Computed values

formula  symmetry  case  observed  functional  remark  result
CdAs2  I4122  +1% biaxial strain in the (001) plane  unstrained CdAs2 (I4122): electron mass = 0.2 m_e  DFT-PBEsol  doubtful: the gap is so narrow that the bands may be inverted  electron effective mass m* 0.08 m₀
LaBiFe₂O₆  No. 146  -  -  CHGNet 0.3.0 (machine-learned potential)  -  average volume per atom 12.7 Å3/atom
InGaS2  -  sheet, +0.5% biaxial strain in its plane  -  RPBE  doubtful  E_vac − E_VBM 6.25 eV
KLaRu₂O₆  No. 123  -  -  DFT-PBEsol  doubtful: it includes the strain energy of another functional's geometry  formation enthalpy -1.79 eV atom⁻¹
FePt₂Ni₉  No. 123  uniaxial [001] strain of +1%  -  DFT-PBE  -  total magnetic moment per atom 0.79 μB per atom
lithium niobite  No. 194  biaxial ε∥ = +2%, (0001) plane  -  DFT-PBEsol  -  harmonic mean of the directional hole effective masses 0.582 m₀; total energy per atom referenced to zero strain 11.79 meV atom⁻¹; average in-plane stress (σxx + σyy)/2 (tensile > 0) 10.22 GPa
wurtzite aluminum nitride  No. 186  biaxial ε∥ = +1.2%, (0001) plane  unstrained AlN (P63mc): static permittivity = 8.8 (298 K)  PBE+D4  -  total (electronic + ionic) dielectric constant 8.7
Ba3AlAs3  Cmce  +3% biaxial strain in the (001) plane  -  DFT-PBEsol  -  harmonic mean of the directional hole effective masses 0.967 m₀; average in-plane stress (σxx + σyy)/2 (tensile > 0) 2.176 GPa
Li₂MnCl₄  No. 65  -  -  DFT-PBE  doubtful  electron effective mass m* 1.90 m₀
Mn3AuZn2  Cmmm  -  -  MACE-MPA-0 (machine-learned potential)  -  formation enthalpy 0.01 eV atom⁻¹
BiSbSe₃  -  nanosheet  -  revPBE  -  E_vac − E_VBM 5.51 eV
Mg3CuO4  C2/m  -  -  MACE-MPA-0 (machine-learned potential)  -  average volume per atom 9.7 Å3/atom
Ca₂TiSnO₆  No. 123  -  -  B3LYP  -  theoretical minimum direct band gap 4.293 eV
RuRhAl2  Fm-3m  -  -  DFT-PBE  -  density 7.949 g/cm^3; nearest-neighbor distance averaged over all atoms 2.596 angstrom; lattice parameter a 5.996 angstrom; mean distance d_avg of the 8 nearest atoms from the Rh site 2.596 angstrom
MnTe  Cmcm  +2.4% uniaxial strain along [010]  MnTe (P63/mmc): band gap = 1.3 eV (roughly, an indirect gap, at liquid-helium temperature, on a bulk sample)  DFT (r2SCAN)  -  theoretical energy gap 0.00 eV
WSSe  No. 164  P-3m1 ordering, 0% unlike pairs  -  GFN1-xTB (tight binding)  -  E − E(P-6m2 ordering) -1.334 meV atom⁻¹